r2SCAN meta-GGA predicts that indium incorporated on the tin sublattice in L21 Ni₂MnSn (doped with 25% indium) has a DOS within ~0.4 eV of E_F of 0.585 states/eV per atom, a DOS spin polarization near E_F of -33.45 %, a net spin magnetic moment per cell of 17.91 Bohr magnetons and a maximum site-projected spin moment of 3.890 Bohr magnetons. r2SCAN+D3(BJ) gives cadmium incorporated on the indium sublattice (site 2 of 3) in In₃GaP₃As (space group Cm, no. 8) (substitution level 1/12) a theoretical widest gap in the density of states around E_F of 0.851 eV and a theoretical highest occupied to lowest unoccupied eigenvalue gap of 0.000 eV. DFT (PBE) predicts that an atomically thin sheet of Ga₆Te₂SeS₃ (remark: doubtful) has an ionization energy of 5.83 eV. PET-OMat-S+D3(BJ) (machine-learned potential) gives an atomically thin sheet of Mo₂TeS₃ (space group Cm, no. 8) (1-layer-thick film) an enthalpy of formation of -0.72 eV atom⁻¹. r2SCAN+D3(BJ)-ATM predicts that a neutral cerium-on-zirconium antisite defect in Ce₂ZrS₆ (space group P3̄m1, no. 164) (36-site supercell, all Δμ = 0 relative to the elemental phases) (remark: doubtful: it includes the strain energy of another functional's geometry) has a defect formation enthalpy ΔH_f of -0.94 eV. SevenNet-l3i5 (machine-learned potential) gives Al₂PAs (112̄0) (space group R3m, no. 160) (13.8 Å thick) a γ_surf of 0.75 J/m2. DFT (PBE) predicts that FeCoMnNi (110) (space group P4mm, no. 99) (6.1 Å thick) has a DOS within ~0.2 eV of E_F of 0.753 states/eV per atom, a DOS spin polarization near E_F of -37.77 % and a maximum site-projected spin moment of 3.569 Bohr magnetons. DFT (PBE) gives alpha-PbO2-type SnO₂ a volume per atom of 12.3 Å^3/atom. In the lab, SnO2 (P42/mnm) shows a volume of 11.92 Å³/atom (diffraction). DFT (PBEsol) gives TaSiAs (100) (space group P4/nmm, no. 129) (3.5 Å thick) a theoretical band gap E_g of 0.00 eV. HSE06@PBE gives ilmenite-type LiNbO₃ (101̄1) (8.7 Å thick) a theoretical smallest direct gap of 5.601 eV. Experimentally, bulk LiNbO3 (R3c) has a smallest direct gap of 3.9 eV (single crystal, 298 K, direct transition). PET-MAD-S 1.6 (machine-learned potential) gives TiMoN (100) (space group I4̄m2, no. 119) (6.4 Å thick) a γ_surf of 2.23 J/m2. SevenNet-l3i5 (machine-learned potential) predicts that MgGaN (space group P4/nmm, no. 129) has a bulk elastic modulus of 72 GPa. DFT (PBEsol) predicts that NiCuSi (110) (space group F4̄3m, no. 216) (3.8 Å thick) has a γ_surf of 1.57 J/m2. DFT (PBE) gives Ca₄CTeI₂ (space group C2/m, no. 12) a cell parameter a of 15.16 Å, a b-axis lattice constant of 4.164 Å, a unit cell dimension c of 7.761 Å, a density ρ of 3.815 g/cm3, a mean nearest-neighbour distance of 2.797 Å and a conventional unit-cell parameter β of 100.2 deg. WC predicts that Fe (001) (space group Fm3̄m, no. 225) (7.3 Å thick) (remark: doubtful: it includes the strain energy of another functional's geometry) has a γ_surf of 3.20 J/m2. When Fe (bcc, Im-3m) is measured, the mean surface energy is 2.1 J/m². PET-OMat-S (machine-learned potential) predicts that rock-salt LaS (space group Fm3̄m, no. 225) has an enthalpy of formation of -2.17 eV atom⁻¹. As measured, it has a formation enthalpy of -464.42 kJ/mol (298 K).